First-principles data

DD-r2SCANH with spin-orbit coupling predicts that YSAG (Y3Sc2Al3O12) (r2SCAN-optimized structure) has a theoretical band gap of 7.44 eV. As measured, Y3Sc2Al3O12 (Ia-3d) has a band gap of 6.0 eV (garnet, 298 K). PBE0 predicts that La2ZrS5 in Pnma has a volume of 21.9 Å³ per atom. When it is measured, the volume is 21.71 Å³/atom (100 K, diffraction). revPBE gives MgCu2-type CaAl2 a lattice constant a of 8.075 Å. Experiment gives it a = 8.04 Å (C15 (Cu2Mg type), diffraction). RPBE predicts that Na3VB6O13 in P212121 (remark: it relaxed far from the starting structure) has a theoretical band gap of 3.51 eV. HISS gives Pb7O4(BO3)Br3 in C2/c (on the r2SCAN structure) a theoretical band gap of 3.19 eV. BLYP gives Tl2Cu2SnS4 in Ibam a lattice constant a of 5.534 Å, a lattice constant b of 12.009 Å and a lattice constant c of 14.156 Å. Experimentally, it has a = 5.379, b = 11.268, c = 13.413 Å (175 K, diffraction, on the paper's own axes). optB86b-vdW gives KCu3S2 in C2/m a volume of 17.6 Å³ per atom. Measurements on it find a volume of 18.23 Å³/atom (diffraction). PBE gives zircon-type ScPO4 a volume of 10.8 Å³ per atom. As measured, it has a volume of 10.43 Å³/atom (diffraction).